## Se2Ti, 2D sheet, -1.5% biaxial strain in its plane
DFT (PBEsol) results
DOS within ~0.2 eV of E_F: 0.335 states/eV per atom
strain energy: 3.942 meV atom⁻¹
mean normal membrane stress (tension positive): -1.321 N/m

## Al6OZr10 in #162, -1.2% biaxial strain in the (11-20) plane
DFT (PBE) results
length of lattice vector a: 8.252 Å
length of lattice vector c: 5.448 Å
volumetric mass density: 5.575 g/cm3
mean nearest-neighbour (NN) spacing: 2.617 Å
minimum first-shell distance around Al: 2.844 Å
maximum distance from Al to its first-shell neighbors: 3.589 Å

## CoGe2Ni3Si2 in #6
PBE+rVV10L results
calculated electronic band gap: 0.0 eV

## Ti3MoCN in Imm2, +1.5% uniaxial strain along [010]
AM05 results
DOS within ~0.2 eV of E_F: 0.468 states/eV per atom

## I-AuBr
GW (G0W0 from PBE) results
calculated lowest direct band-gap energy E_dir: 2.443 eV

## AuCrTe2 in #164, -1% biaxial strain in the (11-20) plane
DFT (PBE) results
DOS within ~0.2 eV of E_F: 0.360 states/eV per atom
mean magnitude of the group velocity on the Fermi surface: 5.170 10⁵ m/s
near-E_F spin polarization: 27.09 %
maximum spin magnetic moment on a single atom: 3.208 μ_B
strain energy: 1.202 meV atom⁻¹
direction-averaged in-plane stress σ_ip (positive for tension): -0.768 GPa

## RuSiTi in #62, +4.5% shear strain between [001] and [010]
DFT (PBE) results
calculated electronic band gap: 0.0 eV

## MoS4W in #51
optB88-vdW results
cell volume per atom: 18 A^3/atom

## BiSe4Ta in #141
PET-MAD-S 1.6 (machine-learned potential) results
cell volume per atom: 53 A^3/atom

## N2NbTa in #44, -3% biaxial strain in the (100) plane
PW91 results
cell volume per atom: 11 A^3/atom

## CdIn4Se8Zn in #5
DFT (PBEsol) results
hole conductivity effective mass (directional harmonic mean): 0.233 m0

## CMoSiZr in #160
DFT (PBEsol) results
calculated electronic band gap: 0.0 eV

## AgCuHgI4 in #16, +2% biaxial strain in the (001) plane
PET-MAD-S 1.6 (machine-learned potential) results
cell volume per atom: 36 A^3/atom

## CuInO in #13, +4.5% uniaxial strain along [100], other dimensions held
MACE-MPA-0 (machine-learned potential) results
remark: doubtful: it relaxed to a cell whose proportions differ from the given one's by over 8%
strain energy: 5.277 meV atom⁻¹
uniaxial tensile stress (negative in compression): 1.926 GPa

## Al2CoNi in #225
optB88-vdW results
net spin moment: 0.1 μB/atom

## EuGe4Ni9 in #140
PBE+U results
net spin moment: 0.5 μB/atom

## O6Pb2SnTi in #123
PBE+rVV10L results
remark: doubtful
hole conductivity effective mass (directional harmonic mean): 0.489 m0

## Al4AsP2Sb in #25, -2% uniaxial strain along [010]
r2SCAN meta-GGA results
strain energy: 3.600 meV atom⁻¹
uniaxial tensile stress (negative in compression): -2.489 GPa

## hcp Rh in #194, +2.4% uniaxial strain along [11-20], other dimensions held
GFN1-xTB (tight binding) results
strain energy: 7.451 meV atom⁻¹
uniaxial tensile stress (negative in compression): 5.857 GPa

## AgH4Na3O4 in #8, -1.5% uniaxial strain along [010]
HSE06@PBE results
calculated electronic band gap: 2.8 eV

## Se4SnTa, 2D sheet, +1% biaxial strain in its plane
AM05 results
DOS within ~0.2 eV of E_F: 0.448 states/eV per atom
strain energy: 2.197 meV atom⁻¹
mean normal membrane stress (tension positive): 0.681 N/m

## Cd4Se3Te in #215, on the lattice of Hg4TeSe3
HSE06 hybrid DFT results
calculated electronic band gap: 1.4 eV

## InGa3Al2As6 in Cm
PBE0@PBE results
calculated lowest direct band-gap energy E_dir: 1.486 eV

## Sb2Se3, sheet
HSE06 hybrid DFT results
calculated electronic band gap: 1.2 eV

## ScAl2BAs4 in P3m1
PET-MAD-S 1.6 (machine-learned potential) results
lowest q = 0 optical phonon frequency ν_opt (minus sign if imaginary): 11.07 cm⁻¹

## monoclinic O2Zr in #14, at 12 GPa
WC results
calculated electronic band gap: 4.2 eV
experiment: O2Zr (P21/c) at ambient pressure: band gap 5.5 eV

## Zr2MoSnTe8 in P2/m
MACE-MPA-0 (machine-learned potential) results
remark: doubtful: it relaxed to a cell whose proportions differ from the given one's by over 8%
Voigt–Reuss–Hill shear modulus: 8.40 GPa
VRH Young's modulus: 19.90 GPa

## CdMgO4Zn2 in #156, -0.5% biaxial strain in the (0001) plane
HSE06@PBE results
calculated lowest direct band-gap energy E_dir: 1.828 eV

## HfTe2 in #164, +2.4% uniaxial strain along [0001]
PBE+D3(BJ) results
remark: without LO-TO splitting
top zone-centre optical mode: 183 cm⁻¹

## GeSiO4 in P-421m, +1% uniaxial strain along [001]
DFT (PBEsol) results
cell volume per atom: 9 A^3/atom

## Hg3SSe2 in #44
PET-MAD-S 1.6 (machine-learned potential) results
cell volume per atom: 29 A^3/atom

## Ba3Ti2SnO9 in Cmmm, +2.4% uniaxial strain along [100], other dimensions held
DFT (PBE) results
remark: doubtful
hole conductivity effective mass (directional harmonic mean): 1.276 m0